First-principles data

BaMg₂Cd₃ in P4/mmm, tetragonal was studied in r2SCAN, where its calculated energy gap equals 0.00 eV.
PuNi₂Si₂ in I4/mmm, tetragonal was studied in PBEsol, where its V/N equals 14.5 A^3/atom.
AgLiWO₄ in I-4, tetragonal was studied in WC, where its electron effective mass m* equals 0.68 mₑ.
Within PBEsol, Zr₂IrRu₃ in R-3m, rhombohedral (+0.75% biaxial strain parallel to (0001)) is found to have a strain energy of 1.932 meV/atom and a half-trace of the in-plane stress tensor (compression negative) of 3.036 GPa.
Within MACE-MPA-0 (machine-learned potential), In₂BiTe in R-3m, rhombohedral is found to have a bulk modulus K of 39 GPa.
Within PBEsol, CsKIn₂O₂ in Cm, monoclinic is found to have a hole effective mass mh* harmonically averaged over directions of 1.144 mₑ.
Y₂MnNi₄Sb₃ in P-4m2, tetragonal was studied in MACE-MPA-0 (machine-learned potential), where its V/N equals 18.4 A^3/atom.
Within TPSSh, MgCd₃S₂Se₂ in R3m, rhombohedral ((0001) biaxial strain, ε∥ = +3%, ε⊥ = 0) is found to have a calculated energy gap of 0.97 eV.
CaS₂C₂O₆Cl₆ in R-3, rhombohedral was studied in r2SCAN+D3(BJ), where its electron effective mass m* equals 1.56 mₑ.
Within PBEsol, NbCo₄Al₃ in I4/mmm, tetragonal (-1% biaxial strain parallel to (001)) is found to have a calculated energy gap of 0.00 eV.
SnSb2Te4 in R-3m (at 4.5 GPa) was studied in rSCAN, where its calculated energy gap equals 0.00 eV.
GaAl₅P₅N in P3m1, trigonal was studied in PET-OMat-S (machine-learned potential), where its min. optical phonon freq. at Γ (imag. as negative) equals 57.86 cm-1.
Ti₃Nb₂C₄ in C2/m, monoclinic ((010) biaxial strain, ε∥ = -3.6%, ε⊥ = 0) was studied in WC, where its density of states within about 0.2 eV of the Fermi energy equals 0.351 states/eV per atom.
MgZn₅Se₂Te₄ in P3m1, trigonal (cell parameters taken from MgCd₅Se₂Te₄) was studied in PBEsol, where its calculated direct band gap equals 0.353 eV.
Y3Rh2AuIn3 in P-62m was studied in PET-OMAD-S (machine-learned potential), where its elastic stiffness coefficient c44 equals 47.52 GPa, its νH equals 0.350, its polycrystalline P-wave velocity equals 3.947 km s⁻¹, its vt (polycrystal) equals 1.895 km s⁻¹ and its ΘD (elastic) equals 229.5 K.
Sr₃Cr₂O₈ in R-3m, rhombohedral (+1.5% strain applied along the [0001] axis) was studied in LDA, where its magnetization M equals 0.15 μB per atom. As measured, unstrained Sr3Cr2O8 (monoclinic, orbitally ordered, C2/c) has a saturation moment per atom of 0.1515 μB (single crystal, in a saturating field, 1.5 K, pulsed high-field magnetisation).